Calculated properties

r2SCAN predicts that Gd3AcV4O16 (C222) has a main component V_zz of the EFG tensor at Ac of 8.56 ×10²¹ V/m² and an asymmetry parameter η of the Ac EFG tensor of 0.68.

r2SCAN predicts that LaGaSi (Pmma) has a real part of the dielectric constant at a wavelength of 633 nm of -2.2 and an imaginary part of the dielectric function at 633 nm of 19.

r2SCAN gives yttrium iridium hydride (YIrH3) (Cmcm) a R(450 nm) of 36 %, a R(550 nm) of 47 %, a R(633 nm) of 49 % and a R(650 nm) of 50 %.

r2SCAN gives L12 Ni3Pd a R(450 nm) of 70 %, a R(550 nm) of 72 %, a R(633 nm) of 73 % and a R(650 nm) of 73 %.

r2SCAN gives Ca3Y3Ni4 intermetallic (Amm2) an imaginary part of the dielectric constant due to interband transitions at 0.5 eV of 66, an imaginary part of the dielectric constant due to interband transitions at 0.75 eV of 48, an imaginary part of the dielectric constant due to interband transitions at 1 eV of 40, an imaginary part of the dielectric constant due to interband transitions at 1.25 eV of 30, an imaginary part of the dielectric constant due to interband transitions at 1.5 eV of 25 and an imaginary part of the dielectric constant due to interband transitions at 2 eV of 16.

r2SCAN gives La2Y (R-3m) a real part of the dielectric constant at a wavelength of 633 nm of -13 and an imaginary part of the dielectric function at 633 nm of 23.

r2SCAN gives BaIn6Ge2 (P4/mmm) a Ba 5d PDOS at E_F (states/eV/Ba atom) of 0.45, an In 5s PDOS at E_F (states/eV/In atom) of 0.16, an In 5p PDOS at E_F (states/eV/In atom) of 0.30, a Ge 4s PDOS at E_F (states/eV/Ge atom) of 0.073 and a Ge 4p PDOS at E_F (states/eV/Ge atom) of 0.41.

r²SCAN+U predicts that MnFe(PO4)2 (Pmn21) has an average QTAIM atomic volume of Mn of 8.4 Å³, an average QTAIM atomic volume of Fe of 8.0 Å³, an average QTAIM atomic volume of P of 2.7 Å³ and an average QTAIM atomic volume of O of 14.6 Å³.

r²SCAN+rVV10 predicts that NaPr4N2I7 (Pna21) has a formation enthalpy of -1.71 eV per atom.

r2SCAN predicts that sodium cadmium aluminum sulfide (NaCd2AlS4) (I-42m) has a formation energy relative to the convex hull of 9 meV per atom, a cohesive energy (E_coh) of 3.43 eV per atom and a crystal density of 3.48 g/cm3.

r2SCAN gives barium thulium zinc oxide (BaTm2ZnO5) (Pnma) a volume of 13.3 Å3/atom. As measured, it has a volume of 13.57 Å³/atom (diffraction).

r2SCAN gives Ba3Ga4O9 (P-1) an elastic shear modulus of 27.0 GPa, a Young's modulus E of 72.5 GPa, a Poisson's ratio of 0.34, a crystal density of 5.17 g/cm3, a hydrostatic bulk modulus of 75.1 GPa and a universal anisotropy of 0.77.

r2SCAN gives barium nickel gold phosphide (BaNiAuP) (P4/nmm) a hyperbolic bandwidth of 0.17 eV and an average interband ε₂ between 800 and 2500 nm of 22.

r²SCAN+U predicts that silver zinc iron oxide (Ag2ZnFeO4) (P2/m) has a J_s of 0.49 T and a spin polarisation at the Fermi level of 56 %.

r²SCAN+rVV10 shifted to the HSE06 gap gives ZnCl2·3H2O (P-1) a refractive index in the long-wavelength limit of 1.59, an electronic part of the relative permittivity (ε_el) of 2.54, an index of refraction at 589 nm of 1.61, a birefringence Δn at long wavelengths of 0.042, a birefringence at a wavelength of 589 nm of 0.044 and an Abbe number (ν_d) of 52.

r²SCAN+rVV10 predicts that CsLi2ICl2 (P21/m) has a Cs 5p orbital occupancy per atom of 6.0, an occupied Cs 5p band center relative to the valence band maximum of -6.32 eV, an I 5p orbital occupancy per atom of 5.7, an occupied I 5p band center relative to the valence band maximum of -0.70 eV, a Cl 3p orbital occupancy per atom of 5.8 and an occupied Cl 3p band center relative to the valence band maximum of -1.23 eV.

r2SCAN gives MgAu2Zn2 intermetallic (I4/mmm) a d_NN(Zn–Zn) of 2.56 angstrom, a closest Au–Zn contact distance of 2.66 angstrom and a closest Mg–Au contact distance of 2.90 angstrom.

r2SCAN predicts that molybdenum zinc aluminum carbide (Mo4ZnAlC2) (P-6m2) (remark: metallic, and in good metals electrons carry most of the heat) has an electronic thermal conductivity from the Wiedemann–Franz law at 300 K of 39 W m-1 K-1, a ratio of bulk to shear moduli (K/G) of 1.68, a longitudinal elastic wave velocity (v_l) of 6.77 km/s, a sound velocity v_T (shear mode) of 3.90 km/s, a Debye sound velocity v_D of 4.33 km/s, a T_Debye of 545 K and a minimum phonon thermal conductivity of 1.4 W m-1 K-1.

r²SCAN+rVV10 gives NaPbBiO3 (P21/m) a calculated bandgap of 2.48 eV.

r2SCAN predicts that Mn2Pd3Au3 intermetallic (Immm) has a calculated bandgap of 0.00 eV.

r2SCAN gives La2Pd6P3 (P-62m) an elastic shear modulus of 48.6 GPa, a Young's modulus E of 130 GPa, a Poisson's ratio of 0.33, a crystal density of 8.39 g/cm3, a hydrostatic bulk modulus of 129 GPa and a universal anisotropy of 0.04.

r2SCAN predicts that Ca2Au4Zn3 intermetallic (Cmce) has a Drude plasma energy ħΩ_p of 4.32 eV, a r.m.s. Fermi speed of 6.54 ×10⁵ m/s, a λ × ρ_0 of 18.6 ×10⁻¹⁶ Ω m², a ħω_p,min of 3.48 eV, an ω_p,max of 5.23 eV and a ρλ along the most favorable axis of 13.2 ×10⁻¹⁶ Ω m².

r2SCAN gives Sr3IrZn2 intermetallic (Pnma) a formation enthalpy of -0.31 eV per atom.

r2SCAN gives TiAl3-type TaPd3 an absorption cross section per particle volume (C_abs/V) for a small sphere immersed in water, 400 to 700 nm of 6.4 μm²/μm³ and an absorption cross section per particle volume (C_abs/V) for a small sphere immersed in water, 700 to 1350 nm of 3.1 μm²/μm³.